Computed values

Q: What does MACE-MPA-0 (machine-learned potential) give for BiRuO3 (space group R3c, #161) (remark: without LO-TO splitting)?
A: The ω_max(Γ) is 466 cm-1.

Q: What does r²SCAN give for fluorite-type LuH2 (space group Fm-3m, #225) (under biaxial strain of -1% in the (001) plane) (remark: without LO-TO splitting)?
A: The ω_max(Γ) is 1241 cm-1.
In the lab, unstrained LuH2 (Fm-3m) shows a highest zone-centre phonon of 1200 cm⁻¹ (powder, Raman spectroscopy).

Q: What does r²SCAN give for ordered SrHf0.5Zr0.5O3 (space group Fm-3m, #225) (remark: without LO-TO splitting)?
A: The ω_max(Γ) is 867 cm-1.

Q: What does PBE give for ordered Sn0.5Ge0.5Se0.5Te0.5 (space group P4mm, #99) (remark: without LO-TO splitting)?
A: The ω_max(Γ) is 175 cm-1.

Q: What does PBE give for delta-WN (space group P-6m2, #187) (P = 16 GPa) (remark: without LO-TO splitting)?
A: The ω_max(Γ) is 508 cm-1.

Task: estimate the PBEsol result for TiSi2O6 (space group C222, #21) (P = 2 GPa) (remark: without LO-TO splitting).
Answer: ω_max(Γ) 1171 cm-1

Task: estimate the PET-OMat-S (machine-learned potential) result for Sr2SbNbO6 (space group P4/mmm, #123) (remark: without LO-TO splitting).
Answer: ω_max(Γ) 509 cm-1

Task: estimate the PBEsol result for GaAlNP (space group P3m1, #156) (under biaxial strain of +1% in the (0001) plane) (remark: without LO-TO splitting).
Answer: ω_max(Γ) 542 cm-1

Task: estimate the SevenNet-l3i5 (machine-learned potential) result for B4P3N (space group P-43m) (remark: without LO-TO splitting).
Answer: ω_max(Γ) 917 cm-1

Q: What does SevenNet-0 (machine-learned potential) give for Fe2PtPd (space group Pmmm, #47) (remark: without LO-TO splitting)?
A: The ω_max(Γ) is 178 cm-1.

Q: What does r²SCAN give for GaAl2PAs2 (space group I-4m2, #119) (remark: without LO-TO splitting)?
A: The ω_max(Γ) is 423 cm-1.

Task: estimate the PET-OMat-S (machine-learned potential) result for Ca2AlNbS6 (space group R3, #146) (remark: without LO-TO splitting).
Answer: ω_max(Γ) 364 cm-1

Q: What does vdW-DF-cx give for TiIn (space group Pm-3m) (remark: without LO-TO splitting)?
A: The ω_max(Γ) is 217 cm-1.

Q: What does PBEsol give for ZrC (space group Fm-3m, #225) (using the NbC cell parameters) (remark: without LO-TO splitting)?
A: The ω_max(Γ) is 571 cm-1.

Task: estimate the PET-OMat-S (machine-learned potential) result for B1 YN (remark: without LO-TO splitting).
Answer: ω_max(Γ) 168 cm-1

Task: estimate the PBE+D3(BJ) result for CuBr-IV (space group P4/nmm) (+1.5% biaxial strain in the (001) plane) (remark: doubtful: the cell may not be fully relaxed; without LO-TO splitting).
Answer: ω_max(Γ) 167 cm-1
In the lab, unstrained CuBr (F-43m) shows a highest zone-centre phonon of 135 cm⁻¹ (77 K, inelastic neutron scattering).